{"formula": "monoclinic Li4Ni3V3Sb2O16", "sg": "Cm", "xc": "r²SCAN+U", "OH adsorption free energy [eV]": -0.32, "overpotential for water oxidation to O₂ [V]": 1.42, "ΔG_O* − ΔG_OH* [eV]": 1.14}
{"formula": "LiBC4N4", "sg": "P-43m", "case": "(211) surface", "xc": "r²SCAN+rVV10", "surface energy [J/m^2]": 0.33}
{"formula": "NbF4", "sg": "I4/mmm", "xc": "r²SCAN+rVV10", "net spin moment [μ_B/atom]": 0.00}
{"formula": "scheelite-type calcium molybdenum oxide", "xc": "hybrid DFT (HSE06)", "calculated lowest direct bandgap [eV]": 4.88, "lab value": "band gap = 3.79 eV (tetragonal scheelite, powder, UV-vis diffuse reflectance)"}
{"formula": "LiV6Se8", "sg": "P1", "case": "(010) surface, slab: large", "xc": "RPBE", "RPBE ΔE_ads(*H) [eV]": 0.37}
{"formula": "cubic TiW", "sg": "Fd-3m", "xc": "DFT (r2SCAN)", "ΔHf [eV/atom]": -0.02}
{"formula": "monoclinic Bi2In4Se9", "sg": "P21/m", "xc": "DD-RSH-CAM with spin-orbit coupling", "calculated DD-RSH-CAM direct–fundamental gap difference Eg,dir − Eg [eV]": 0.07}
{"formula": "orthorhombic V3CAs", "sg": "Cmcm", "xc": "DFT (r2SCAN)", "G-modulus [GPa]": 87, "Young's modulus (Y) [GPa]": 229}
{"formula": "orthorhombic antimony(III) selenide", "xc": "r²SCAN+rVV10", "cell volume per atom [Å^3/atom]": 27.9, "lab value": "volume = 26.92 Å³/atom (diffraction)"}
{"formula": "orthorhombic AgHg2BS4", "sg": "Pmn21", "xc": "DFT (r2SCAN)", "cell volume per atom [Å^3/atom]": 20.8}
{"formula": "tetragonal CeSnOS2", "sg": "P4/nmm", "xc": "DFT (r2SCAN)", "remark": "the magnetic order is undecided", "net spin moment [μ_B/atom]": 0.12}
{"formula": "rhombohedral MnRh4Ge2", "sg": "R-3m", "case": "(01-18)-oriented surface", "xc": "DFT (r2SCAN)", "surface energy [J/m^2]": 1.72}
{"formula": "tetragonal ordered Mg0.75Zn0.25Te", "sg": "I-42m", "xc": "hybrid DFT (HSE06)", "calculated electronic band gap [eV]": 2.98}
{"formula": "zinc blende indium monophosphide", "sg": "F-43m", "xc": "r²SCAN+rVV10", "ΔHf [eV/atom]": -0.35, "lab value": "formation enthalpy = -75 kJ/mol (298 K, thermochemical tables)"}
{"formula": "brucite-type cadmium dihydroxide", "xc": "r²SCAN+rVV10", "compression modulus [GPa]": 56, "lab value": "bulk modulus = 37.6 GPa (powder, 300 K, X-ray diffraction in a diamond anvil cell)"}
{"formula": "wurtzite aluminium nitride", "xc": "HSE06+D3", "ΔHf [eV/atom]": -1.59, "lab value": "formation enthalpy = -318 kJ/mol (298 K, Kubaschewski thermochemical tables)"}